[PBEsol] ordered GeS0.5Te0.5 in Cm, (010) face, film 13.9 angstroms in thickness: EA = 4.13 eV
[PBE] ordered BiSbS1.5Te1.5, two-dimensional crystal (remark: doubtful): EA = 5.12 eV
[r²SCAN+rVV10] ordered Zn0.5Hg0.5Te in R3m, (11-20) face, film 11.3 angstroms in thickness: EA = 4.00 eV
[r2SCAN] cubic BAs, (110) face, film 15.2 angstroms in thickness: EA = 4.75 eV
[MS2] ordered Ga0.2Al0.8P in I-4, (100) face, film 13.0 angstroms in thickness: EA = 4.66 eV
[PBEsol] Li6TeO6 in R-3, (10-11) face, film 15.0 angstroms in thickness: EA = 2.25 eV
[revTPSS] ordered PbSe0.5Te0.5 in R-3m, (11-20) face, film 4.4 angstroms in thickness: EA = 3.35 eV
[PBEsol] In6P5As in Cm, (010) surface, 12.5 Å film: EA = 4.17 eV
[revPBE+D3] cubic ZnS, (110) face, film 3.8 angstroms in thickness: EA = 3.16 eV; vs measured: electron affinity = 3.8 eV ((110) face, photoemission ionisation energy minus band gap)
[PBE] Ga2AlPAs2 in I-4m2, (100) surface, 5.9 Å film: EA = 4.96 eV
[PBE0@PBE] YTaO4 in P2/c, (010) surface, 5.4 Å film: EA = 1.78 eV
[PBE] ordered Hf0.5Zr0.5Se2 in P21/m, two-dimensional crystal, 2-layer stack: EA = 5.18 eV
[PBE] MoTe4Br, two-dimensional crystal: EA = 4.02 eV
[optB88-vdW] ScHO2 in Cmc21, two-dimensional crystal, 1-layer slab: EA = 0.96 eV
[HSE06@PBE] SnO2 in P3221, (0001) face, film 6.3 angstroms in thickness: EA = 6.18 eV; vs measured: SnO2 (P42/mnm): electron affinity = 4.8 eV
[PBE+D3] Au2O3 in Fdd2, (010) face, film 12.8 angstroms in thickness: EA = 6.21 eV
[LDA] ordered PbS0.6Se0.2Te0.2 in R3m, (11-20) face, film 4.3 angstroms in thickness: EA = 3.60 eV
[PBEsol] wurtzite MgO in P63mc, (11-20) surface, 5.0 Å film: EA = 2.63 eV; vs measured: MgO (Fm-3m): electron affinity = 1 eV
[BLYP] KNaTe in Pnma, (001) face, film 18.8 angstroms in thickness: EA = 1.06 eV
[PBEsol] chalcopyrite MgSiP2, (110) face, film 12.2 angstroms in thickness: EA = 4.34 eV
[PBE+D3(BJ)] Ga2SeS in P-3m1, sheet, 4 layers: EA = 4.12 eV
[r²SCAN+D3(BJ)] LiAlSi in P4/nmm, (001) surface, 6.6 Å film: EA = 3.16 eV
[LDA] ordered In0.5Ga0.5S0.5Te0.5, two-dimensional crystal (remark: doubtful): EA = 4.19 eV
[HSE06@PBE] HfGeTe4 in Cmc21, (110) face, film 11.5 angstroms in thickness: EA = 3.90 eV
[r²SCAN+D3(BJ)] Sr2GaSbO6 in I4/m, (100) face, film 11.0 angstroms in thickness: EA = 4.66 eV
[HSE06@PBE] Li2O in Fm-3m, (111) surface, 7.9 Å film: EA = 0.91 eV
[PBEsol] ordered In0.4Ga0.4Al0.2P in Cm, (010) face, film 5.9 angstroms in thickness: EA = 4.92 eV
[RPBE+D3] SbBr3 in C2/m, sheet, 1 layer: EA = 3.77 eV
[r2SCAN] B1 PbSe, (001) face, film 6.2 angstroms in thickness: EA = 2.91 eV; vs measured: PbSe (Fm-3m): electron affinity = 4.2 eV
[r²SCAN+rVV10] Mg4H2O5 in P-3m1, two-dimensional crystal, 1-layer slab: EA = 0.60 eV
[PBE] HfO2 in P42/nmc, (100) face, film 9.0 angstroms in thickness: EA = 1.93 eV; vs measured: HfO2 (phase not stated): electron affinity = 2.7 eV
[r2SCAN] PbS, two-dimensional crystal: EA = 2.53 eV